First-principles data

A freestanding sheet of Sb4Se3Te3 (Cm) (1 layer) was studied in PBE+D3(BJ), where its calculated electronic band gap equals 0.78 eV. Measurements on bulk Sb2Se1.5Te1.5 (alloy) find an optical gap of 0.09 eV (optical properties). Within DFT-PBEsol, a (110)-oriented surface of rock-salt sodium iodide (4.5 Å film) is found to have a calculated electronic band gap of 3.49 eV. Measurements on bulk NaI (rock salt, Fm-3m) find a band gap of 5.9 eV (mostly low-temperature values). Within HSEsol, chalcopyrite CdGeAs2 (I-42d) is found to have a calculated electronic band gap of 0.37 eV. In experiments on it, the band gap is 0.53 eV. Within DFT-PBEsol, a (100)-oriented surface of In3NPAs (Imm2) (6.0 Å film) is found to have a calculated electronic band gap of 0.00 eV. ScAl3Ga4S12 (R3) was studied in DFT-PBE, where its calculated electronic band gap equals 1.27 eV. Within AM05, Tl2SrPbI6 (C2/m) is found to have a calculated electronic band gap of 2.34 eV. Within DFT-PBEsol, a (001)-oriented surface of α-cristobalite silica (P41212) (8.7 Å film) is found to have a calculated electronic band gap of 3.62 eV. Experimentally, bulk SiO2 (phase not stated) has a band gap of 9.0 eV (300 K). CdSnTe2 (R-3m) was studied in DFT-PBE, where its calculated electronic band gap equals 0.00 eV. A (110)-oriented surface of magnesium oxide (10.4 Å film) was studied in PBE+D3(BJ), where its calculated electronic band gap equals 2.03 eV. As measured, bulk MgO (Fm-3m) has a band gap of 7.8 eV. Within WC, a freestanding sheet of indium monosulfide (P63/mmc) (4 layers) is found to have a calculated electronic band gap of 0.97 eV. As measured, bulk InS (orthorhombic, Pnnm) has a band gap of 1.9 eV. Within GLLB-SC, a (001)-oriented surface of rock-salt barium selenide (16.4 Å film) is found to have a calculated electronic band gap of 3.94 eV. Measurements on bulk BaSe (Fm-3m) find a band gap of 3.7 eV. MgZn2O3 (Cm) was studied in DFT-r2SCAN, where its calculated electronic band gap equals 1.82 eV. In experiments on MgZn2O3 (alloy, P63mc), the band gap is 3.99 eV (film, optical transmission). The (10-10) surface of SnGe (P-3m1) (11.1 Å film, hydrogen-capped) was studied in DFT-PBEsol, where its calculated electronic band gap equals 0.00 eV. Within r2SCAN+rVV10, a freestanding sheet of HfPt2S6 (C2/m) (1 layer) is found to have a calculated electronic band gap of 1.50 eV. A (10-10)-oriented surface of wurtzite boron nitride (8.9 Å film) was studied in HSE06@PBE, where its calculated electronic band gap equals 5.21 eV. Experiment gives bulk BN (phase not stated) a band gap of 6.0 eV. Be3ZnS2Se2 (R3m) was studied in DFT-PBEsol, where its calculated electronic band gap equals 1.60 eV. BiSbTe3 (R3m) was studied in PBE+rVV10L (remark: doubtful: the gap is so narrow that the bands may be crossed or inverted), where its calculated electronic band gap equals 0.06 eV. Within DFT (LDA), Pd2Si (P-62m) is found to have a calculated electronic band gap of 0.00 eV. In the lab, it shows a band gap of 0 eV (a metal, no gap). Within DFT-PBEsol, a freestanding sheet of SnGeBiSb3Se8 is found to have a calculated electronic band gap of 0.00 eV. Li2PdO2 (Immm) was studied in HSE06@PBE, where its calculated electronic band gap equals 2.98 eV. Within revPBE, the (11-20) surface of CuAgInSn (P3m1) (4.3 Å film) is found to have a calculated electronic band gap of 0.00 eV. Within DFT-PBE, a (100)-oriented surface of ZrGeSb (P4/nmm) (7.6 Å film) is found to have a calculated electronic band gap of 0.00 eV. A (010)-oriented surface of PbSi2Ge3 (Imm2) (12.2 Å film) was studied in AM05, where its calculated electronic band gap equals 0.00 eV. Within rev-vdW-DF2, a freestanding sheet of GeSb2Se4 (R3m) (1 layer) (remark: doubtful: the gap is so narrow that the bands may be crossed or inverted) is found to have a calculated electronic band gap of 0.07 eV.